First-principles data

## AlN (aluminium nitride), Zn in an interstitial position, BTE-RTA, T = 300 K, q = +2, n_def = 1e20 cm⁻³, carrier-phonon scattering not included
HSE06 (partly with r2SCAN force constants) + T-matrix and Boltzmann transport results
remark: the same calculation in r2SCAN missed its lab check on dopants that give free carriers; the defect's scattering is probably a little low
frequency up to which the spectral thermal conductivity integrates to 50% of κ_lat: 4.2 THz
phonon MFP Λ at κ_cum/κL = 50%: 140 nm

## GaF3 in its bulk form (R-3c), etch reaction GaF3(s) + 2 HNMe2(g) → GaF(NMe2)2(g) + 2 HF(g)
rev-vdW-DF2//r2SCAN+rVV10 results
remark: only r2SCAN+rVV10 has a lab check's verdict
overall reaction energy per atom removed: 2.90 eV

## gas-phase dissociative ionization e⁻ + Hf(CF3)(OMe)3 → Hf(CF3)(OMe)2 + OCH3⁺ (rearranged) + 2 e⁻
ωB97M-V//ωB97X-D3(BJ) results
remark: not checked against measurements
thermodynamic threshold energy at 0 K: 12.61 eV

## Ru (ruthenium metal) (P63/mmc), B bound to a monovacancy, exposed to B2H6 and H2 at 1 bar each, equilibrium vacancy population, compound formation suppressed
r2SCAN+rVV10 on rescaled r2SCAN geometries results
remark: not checked against measurements
log₁₀ solubility of B (B/host atomic ratio) at 100 °C: -18.4
log₁₀ solubility of B (B/host atomic ratio) at 400 °C: -7.2

## BF2(ads) → BF(ads) + F(ads) on the Ir(111) surface
rev-vdW-DF2 results
remark: not checked against measurements
ΔEr (each adsorbed species calculated separately): 0.67 eV

## gaseous Si(iBu)F3
PBE0-D3(BJ) results
μ: 2.70 D
E_HOMO: -9.27 eV
theoretical HOMO/LUMO gap, ΔEH-L: 8.94 eV
zero point energy: 346.0 kJ/mol
absolute entropy at 298 K (standard state): 410 J/(mol K)
strongest infrared absorption peak, harmonic wavenumber: 956 cm^-1

## bare rutile TiO2(110), reaction MoO2Cl2 → MoO2Cl* + Cl* (dissociative adsorption), periodic surface cell, 1.15 nm²
r2SCAN+rVV10 results
remark: sensitive to the slab's thickness
zero-point vibrational energy (ZPVE) correction to the adsorption energy of the reactant before it reacts: 0.04 eV
change in the product's energy relative to the separated reactants on including ZPE: 0.03 eV

## gas-phase reaction CuCp(N2) → CuCp + N2
CCSD(T)//PBE0-D3(BJ) results
ΔH_diss(298 K) of the bond: 120.2 kJ/mol

## interstitial F at the (112)[1-10] symmetric tilt grain boundary in C11b WSi2, minimum-energy interstitial configuration, one solute per 0.82 nm²
r2SCAN meta-GGA results
remark: not checked against measurements
solute segregation energy from a bulk interstitial position in WSi2 (negative for binding): -3.38 eV

## dimer-reconstructed Si(100)-(2×1) surface with each dimer atom capped by one Cl, etch step Cl2(g) → Cl (held as an anion, near the surface but with no covalent bond to it) + Cl (on a further Si and a further Si), with the surface's Si-Si parted (the first reaction of Cl2 near the Si-Si back bond of (*Si)SiCl3; once the site has reacted with 2 Cl2; Ge in place of one of the site's Si neighbours), 1.18 nm^2 surface supercell
HSE06-D3(BJ)//r2SCAN+rVV10 results
remark: r2SCAN+rVV10 missed its lab check on barriers; a higher saddle may lie on the way; another bond may react more easily; includes the strain of a crowded layer
activation energy from the adsorbed state: 1.17 eV
transition state energy with respect to the separated reactants: 0.95 eV
reverse activation barrier, Ea,rev: 0.21 eV
largest cumulative energy rise between any state and a later one on the reaction pathway: 1.17 eV

## β-trisilicon tetranitride (P63/m), C substitutional on N complexed with a P substitutional on Si, charge -1, spin 1/2, on the N site with 3 Si at a mean 1.74 Å, about Cs symmetry, nucleus: Si with 4 N at 1.74 to 1.77 Å, 3.02 Å from the atom with the most spin
DD-PBE0 on HSE06 geometries results
remark: this charge is never the stable one
Voronoi atomic spin population ρ: 0.008 electrons

## brookite TiO2 with 1 Al for Ti and 1 Cl for O in 8 formula units, lowest arrangement found, stress-free, space group P1
r2SCAN+rVV10 results
remark: not checked against measurements; the brookite cell's phonons weren't tested
lattice constant along the shortest axis: 5.114 Å
length of the second-longest cell vector: 5.547 Å
maximum cell edge length, max(a, b, c): 9.257 Å
cell volume divided by the number of formula units: 32.74 Å3
max. displacement from ideal site: 0.42 Å

## amorphous SiO2 with 4.1 OH per nm², reaction [C2H3O2]* + HfCp(NMe2)3 → NMe2* + [C2H3O2]Hf(C5H5)(NMe2)2 (HfCp(NMe2)3 = (cyclopentadienyl)tris(dimethylamido)hafnium) at a full inhibitor layer of acetic acid (bound by AcOH + OH* → C2H3O2* + H2O; 3.4 per nm²), 1.45 nm² cell, gas at 10 Pa
transition-state theory on ωB97M-V//r2SCAN+rVV10 results
remark: not checked against measurements; an unconfirmed saddle; one patch of a glass that a learned potential made; the slab has a lower form; with estimated vibrations
log10 of the first-order rate constant for reaction of the adsorbed species, in s⁻¹, at 250 °C: 2.2

## gaseous HfOBr⁺, singlet, cation of: bromooxohafnium
ωB97X-D3(BJ) results
harmonic frequency ω_1 (of 3 modes, lowest first): 177 cm^-1
harmonic frequency ω_2 (of 3 modes, lowest first): 309 cm^-1
harmonic frequency ω_3 (of 3 modes, lowest first): 1037 cm^-1

## AlAs (aluminium arsenide), As vacancy, lowest-energy configuration for each charge state
HSE06 hybrid DFT results
remark: not checked against measurements
ε(+1/-1) − E_VBM at ΔV/V = -1.5% (hydrostatic): 1.236 eV
ε(+1/-1) − E_VBM at ΔV/V = +1.5% (hydrostatic): 1.333 eV
Ev-referenced +1/-1 charge-state transition energy at -2% biaxial strain in the (001) plane, most favourable orientation: 0.952 eV
Ev-referenced +1/-1 charge-state transition energy at +2% biaxial strain in the (001) plane, most favourable orientation: 1.144 eV
defect level E(+1/-1) − Ev in the most stable orientation, uniaxially stressed along [110] to +1% strain: 1.251 eV

## ZrCu2Zn (Fm-3m)
DFT (PBEsol) results
lattice parameter a: 6.123 Å
measured: a = 6.18 Å (diffraction)